First-principles data

Q: What does r²SCAN give for BiSc₂O₂ (space group I4/mmm)?
A: The volumetric mass density is 6.41 g/cm3, the energy relative to competing phases is 22 meV per atom and the density of states at the Fermi level is 0.11 per eV per atom.

Task: estimate the HSE result for K₆Ba₆In₅AlP₁₂ (space group P2₁2₁2).
Answer: computed bandgap 1.68 eV

Q: What does the study of a defect (r2SCAN, along one configuration coordinate) give for the P_{S} defect in KCuZnTiSe₃S (space group Ama2)?
A: The room-temperature linewidth of the acceptor emission band is 0.31 eV and the HR factor of the defect is 11.8.

Q: What does r²SCAN give for Tl₃LuAlCl₁₅ (space group C222₁)?
A: The bulk modulus K is 6 GPa.

Q: What does r²SCAN give for Sc2Ru (space group I4/mmm)?
A: The net magnetic moment μ is 0.00 μ_B/atom.

Task: estimate the GGA-PBEsol result for TaPd5Te (space group P4/mmm).
Answer: average volume per atom 17.2 Å3/atom

Task: estimate the DD-r2SCANH with spin-orbit coupling result for ordered Mg₀.₅Zn₀.₅NH₂F (space group P2₁).
Answer: offset of the lowest direct gap above the band gap computed with DD-r²SCANH 0.00 eV

Task: estimate the r²SCAN result for Rb₂CaCdF₆ (space group I4/m).
Answer: net magnetic moment μ 0.00 μ_B/atom

Task: estimate the r2SCAN+rVV10 result for Sr₂MgGeTe (space group P6₃/mmc).
Answer: shear modulus G 29 GPa and E-modulus 69 GPa

In experiments on LuNiO3 (P21/c), the volume is 10.31 Å³/atom (diffraction).
Task: estimate the r2SCAN+U result for lutetium nickelate (space group P2₁/c).
Answer: average volume per atom 10.3 Å3/atom

Q: What does r2SCAN+rVV10 give for Rb₃Al₂Si₂ (space group I4/mmm)?
A: The volumetric mass density is 2.28 g/cm3, the energy relative to competing phases is 36 meV per atom, the cohesive energy is 2.87 eV atom⁻¹ and the density of states at the Fermi level is 0.28 per eV per atom.

In experiments on BaTe (Fm-3m), the density is 5.13 g/cm³ (298 K).
Q: What does HSE give for rock-salt barium monotelluride?
A: The computed smallest direct gap is 2.74 eV, the bandgap calculated with spin–orbit coupling (SOC) is 2.04 eV, the volumetric mass density is 5.03 g/cm3 and the energy relative to competing phases is -298 meV per atom.

Q: What does r²SCAN give for Nb₂TlC (space group R3̄m)?
A: The net magnetic moment μ is 0.00 μ_B/atom.

Q: What does r²SCAN give for KLa2AlTa2O10 (space group C2/c)?
A: The net magnetic moment μ is 0.00 μ_B/atom.

Task: estimate the r²SCAN result for GeSiO4 (space group C2).
Answer: average volume per atom 13.1 Å3/atom

Q: What does HSE give for InGa3Sb3As (space group Pmn21)?
A: The computed bandgap is 0.49 eV.

Task: estimate the r²SCAN result for Co3WN4 (space group Pmn21).
Answer: ΔEf -0.09 eV atom⁻¹

Q: What does HSE give for ZnAlAsS (space group Cc)?
A: The computed bandgap is 2.79 eV.

Q: What does r²SCAN give for Ba₂ThPd₃ (space group Immm)?
A: The shear modulus G is 14 GPa and the E-modulus is 36 GPa.

Q: What does r²SCAN give for YCo₂Si₃ (space group P3̄m1)?
A: The ΔEf is -0.58 eV atom⁻¹.

Task: estimate the r²SCAN result for the (010) face of ordered Mg₀.₅Zn₀.₅SiN₂ (space group Pc).
Answer: E_vac − E_VBM 4.97 eV

Task: estimate the r²SCAN result for Co₃Pd (space group P4/nmm).
Answer: bulk modulus K 190 GPa

Task: estimate the r²SCAN result for BiMg2AlMo6O24 (space group R3).
Answer: average volume per atom 17.2 Å3/atom

Q: What does r²SCAN give for BaSi2S5 (space group I-42d)?
A: The ΔEf is -1.29 eV atom⁻¹.